{"compound": "In₂Al₂N₃P", "space_group": "Pmm2, No. 25", "system": "(001) biaxial strain, ε = +2.25%", "method": "PET-OMAD-S (machine-learned potential)", "volume [Å³ per atom]": 15.0}
{"compound": "body-centered cubic Ni", "method": "DFT (PBEsol)", "volume [Å³ per atom]": 10.5, "expt.": "Ni (Fm-3m): volume 10.94 Å³/atom (293 K, diffraction)"}